Q: What does r2SCAN+rVV10 give for I1 Pb1 Te4 Tl3 Zr1 [P4₁]?
A: The incompressibility is 25 GPa.

Q: What does r2SCAN+U give for 21R-Ba₇Ca₂Mn₅O₂₀?
A: The incompressibility is 102 GPa.

Task: estimate the r2SCAN+U result for orthorhombic tungsten dioxide.
Answer: incompressibility 239 GPa

Task: estimate the DFT-r2SCAN result for C2 Mg1 W1 [R-3m].
Answer: incompressibility 217 GPa

Task: estimate the DFT-r2SCAN result for Al4 Cu1 Ga1 Se8 [P-42m].
Answer: incompressibility 45 GPa

Q: What does DFT-r2SCAN give for LaIrO3 [Pnma]?
A: The incompressibility is 202 GPa.

Task: estimate the r2SCAN+U result for Mo1 Na1 O2 [R-3m].
Answer: incompressibility 107 GPa

Task: estimate the DFT-r2SCAN result for Cu11 Ge1 S15 Zn3 [Cm].
Answer: incompressibility 86 GPa

Task: estimate the r2SCAN+U result for Ni4TaNb4Sb3O24 [P-1].
Answer: incompressibility 194 GPa

Task: estimate the DFT-PBEsol result for Au4 Mg3 Ta5 [P4/mmm].
Answer: incompressibility 131 GPa

Task: estimate the DFT-r2SCAN result for Ru1 V1 [P4/nmm].
Answer: incompressibility 245 GPa

Q: What does DFT-PBEsol give for Co1 Ga4 N5 [P3m1]?
A: The incompressibility is 201 GPa.

Q: What does DFT-r2SCAN give for BaSrAgInP2H2 [Pmna]?
A: The incompressibility is 44 GPa.

Q: What does DFT-r2SCAN give for Li3 N8 Ti5 [R-3m]?
A: The incompressibility is 201 GPa.

Task: estimate the DFT-r2SCAN result for Ir1 Mg2 Ni1 O6 [P2₁/c].
Answer: incompressibility 157 GPa

Task: estimate the DFT-r2SCAN result for Bi1 Cs1 Sr1 [P4/nmm].
Answer: incompressibility 15 GPa

Task: estimate the r2SCAN+rVV10 result for Se1 Te2 [C2].
Answer: incompressibility 23 GPa

Task: estimate the r2SCAN+U result for Cu1 F2 O2 Sr2 [I4/mmm].
Answer: incompressibility 102 GPa

Task: estimate the DFT-r2SCAN result for As2 Fe2 K1 [I4/mmm].
Answer: incompressibility 36 GPa
When As2 Fe2 K1 (I4/mmm) is measured, the bulk modulus is 40 GPa (tetragonal ThCr2Si2-type, powder, 300 K, high-pressure synchrotron XRD).

Task: estimate the r2SCAN+rVV10 result for Rb2 Se3 Th1 [C2/m].
Answer: incompressibility 32 GPa

Q: What does DFT-r2SCAN give for Nb1 O6 Ti1 Y1 [P2₁/c]?
A: The incompressibility is 165 GPa.

Q: What does DFT-r2SCAN give for scheelite hafnium germanate?
A: The incompressibility is 238 GPa.
Experimentally, it has a bulk modulus of 242 GPa.

Task: estimate the r2SCAN+rVV10 result for Hf3 S6 Sr1 [C2/m].
Answer: incompressibility 54 GPa

Q: What does DFT-r2SCAN give for C2 N1 Ta3 [P6₃/mmc]?
A: The incompressibility is 342 GPa.